compound, symmetry, case, method, volume [Å³ per atom], experimental value
calcium titanate, Imma, -, rigid-ion Morse (force field), 11, "CaTiO3 (Pnma): volume 11.18 Å³/atom (298 K, diffraction)"
GeSn3O4, Amm2, -, LDA, 16, -
MoRuAu, I4mm, -, LAK, 16, -
Hf2SnS6, C2/m, -, LDA, 21, -
TeO3, R-3c, -2% biaxial strain in the (0001) plane, PET-MAD-S 1.6+D3(BJ) (machine-learned potential), 11, unstrained TeO3 (R-3c): volume 11.35 Å³/atom (diffraction)
ZrAgPdAu, Pmmm, -, HSE06, 18, -
In5AlP5As, P3m1, -, r²SCAN, 25, -
AgIr7, P4/mmm, -, PET-OMat-S (machine-learned potential), 15, -